{"formula": "K4AgInH8", "sg": "#65", "xc": "WC", "E_form [eV per atom]": -0.03}
{"formula": "MgHgO2", "sg": "P3m1", "xc": "PBEsol", "remark": "without LO-TO splitting", "top zone-centre optical mode [1/cm]": 566}
{"formula": "rutile GeO2", "sg": "P42/mnm", "observed": "optical gap 5.35 eV (rutile, direct-allowed transition)", "xc": "GW (G0W0@PBE)", "calculated E_gap [eV]": 4.05}
{"formula": "Pt3Se4S2", "sg": "#146", "case": "(0001) in-plane biaxial strain of +2%", "xc": "PBE+D3(BJ)", "volume [Å^3/atom]": 19.2}
{"formula": "SbAlSeTe2", "case": "sheet", "xc": "PBE", "remark": "doubtful", "valence band maximum below the vacuum level [eV]": 4.58}
{"formula": "InGa3Al2N6", "sg": "P3m1", "case": "+1.5% biaxial strain in the (0001) plane", "xc": "PBE0@PBE", "calculated E_gap [eV]": 2.86}
{"formula": "CdZnH2F2", "sg": "Cmmm", "case": "at 15 GPa", "xc": "optB88-vdW", "calculated E_gap [eV]": 0.69}
{"formula": "TaWTi6C8", "sg": "#10", "case": "-0.75% uniaxial strain parallel to [010]", "xc": "PBEsol", "volume [Å^3/atom]": 10.0}
{"formula": "Ti4CdSnC2", "sg": "#187", "case": "(0001) in-plane biaxial strain of +1.2%", "xc": "PET-OMAD-S (machine-learned potential)", "volume [Å^3/atom]": 14.8}
{"formula": "HfTi7Si7Ge", "sg": "#6", "case": "under 3 GPa", "xc": "PBE", "near-Fermi-level density of states (DOS, window half-width ≈ 0.4 eV) [states/eV per atom]": 0.394}
{"formula": "Co4AlSiO8", "sg": "#216", "case": "-2.4% uniaxial strain parallel to [111]", "xc": "PBE", "near-Fermi-level density of states (DOS, window half-width ≈ 0.4 eV) [states/eV per atom]": 0.590, "spin polarization around the Fermi energy [%]": -87.06, "largest local magnetic moment (spin contribution) [μB]": 2.613, "strain energy per atom [meV atom⁻¹]": 3.382, "longitudinal stress in uniaxial tension (+) or compression (−) [GPa]": -4.743}
{"formula": "AgAuRe2O8", "sg": "#82", "xc": "r²SCAN", "CBM effective mass [m_e]": 0.91}
{"formula": "TaSiC2", "sg": "#186", "xc": "PET-OMAD-S (machine-learned potential)", "volume [Å^3/atom]": 12.2}
{"formula": "Ti3Mo3C5", "sg": "Cm", "xc": "PET-OMAD-S (machine-learned potential)", "volume [Å^3/atom]": 10.8}
{"formula": "TiSiO4", "sg": "#216", "xc": "PBE", "volume [Å^3/atom]": 21.0}
{"formula": "TiWSi4", "sg": "#38", "xc": "PBEsol", "E_form [eV per atom]": -0.32}
{"formula": "MgCdS2", "sg": "R3m", "xc": "r²SCAN", "min. optical phonon freq. at Γ (imag. as negative) [1/cm]": 65.19}
{"formula": "ZnSnO2", "sg": "#11", "case": "under 9 GPa", "xc": "PBE+D3(BJ)", "calculated E_gap [eV]": 0.35}
{"formula": "Ba3Ti2SnO9", "sg": "#25", "xc": "SevenNet-0 (machine-learned potential)", "remark": "without LO-TO splitting", "top zone-centre optical mode [1/cm]": 673}
{"formula": "ZrTa3Si4", "sg": "#6", "xc": "PET-OMAD-S (machine-learned potential)", "B_0 [GPa]": 174}
{"formula": "Pt5NiSi3", "sg": "#38", "case": "(001) in-plane biaxial strain of -2%", "xc": "PBEsol", "longest Si bond length in the first coordination shell [angstrom]": 2.721, "ε_⊥ (normal to the (001) plane) [%]": 3.303}
{"formula": "SnO", "case": "atomically thin sheet, in-plane ε_xx = ε_yy = -0.5%", "xc": "PET-OMAD-S (machine-learned potential)", "remark": "doubtful: it relaxed to a cell whose proportions differ from the given one's by over 8%", "min. optical phonon freq. at Γ (imag. as negative) [1/cm]": 94.49}
{"formula": "Ni2P", "sg": "#225", "observed": "Ni2P (P-62m): volume 11.17 Å³/atom (diffraction)", "xc": "SevenNet-l3i5 (machine-learned potential)", "volume [Å^3/atom]": 12.1}
{"formula": "normal spinel Fe2TiO4", "observed": "Fe2TiO4 (phase not stated): ordered moment 4.2 μB (for Fe, 4.2 K)", "xc": "WC", "near-Fermi-level density of states (DOS, window half-width ≈ 0.4 eV) [states/eV per atom]": 0.469, "spin polarization around the Fermi energy [%]": -99.88, "largest local magnetic moment (spin contribution) [μB]": 3.533}